| formula | space group | theory | result | observed |
|---|---|---|---|---|
| delafossite AgAlO₂ | R3̄m, No. 166 | r2SCAN | E_g (r2SCAN, no SOC) 1.86 eV | optical gap 3.6 eV (powder, diffuse reflectance) |
| tetragonal Tl₂VBr₅Cl | I4mm, No. 107 | r²SCAN+U+rVV10 | separation of the two highest valence bands in the VBM spin channel 0.00 eV | - |
| Na2BaFeV2O8 | C2/m | r²SCAN+U | magnitude of the V quadrupole coupling constant 2.90 MHz; highest V NQR frequency 0.620 MHz | - |
| Zr2Ir5AlB2 | P4/mbm | r2SCAN | Zr-4d N(E_F) per eV per Zr atom 0.47; Ir-5d N(E_F) per eV per Ir atom 0.28; Al-3p N(E_F) per eV per Al atom 0.084; B-2p N(E_F) per eV per B atom 0.10 | - |